First-principles data

monoclinic Sr5N2Se2 in C2/m, pressure: 4 GPa / LDA / theoretical minimum direct band gap: 0.978 eV
C3H7NO2 in P-1, at 1 GPa / LDA / cell volume per atom: 7.5 Å³/atom [experimental value: C3H7NO2 (P-1) at ambient pressure: volume = 9.91 Å³/atom (diffraction)]
Y3ScO6 in R3, +1.6% uniaxial strain along [0001], other dimensions held / HSE06 / theoretical energy band gap: 6.31 eV
Ba2TiNbO6 in P4/mmm / r2SCAN / mean density of states in a window of roughly ±0.2 eV centred on EF: 0.213 states/eV per atom
rhombohedral BiAu2AgBa4 in R-3m / SOGGA11 / mean density of states in a window of roughly ±0.2 eV centred on EF: 0.628 states/eV per atom
Nb2TiGeC4 in P3m1, on the lattice of Nb2TiSiC4 / MACE-MPA-0 (machine-learned potential) / incompressibility: 179 GPa
tetragonal Ti3Ca4O10 in I4/mmm, pressure: 5 GPa / PBEsol / electron effective mass m*: 0.54 m_e
monoclinic Sc2YLa3O6 in C2/m, -1% uniaxial deformation along [001] / PBEsol / mean density of states in a window of roughly ±0.4 eV centred on EF: 0.332 states/eV per atom / strain energy per atom: 0.859 meV atom⁻¹ / uniaxial normal stress (compression negative): -1.387 GPa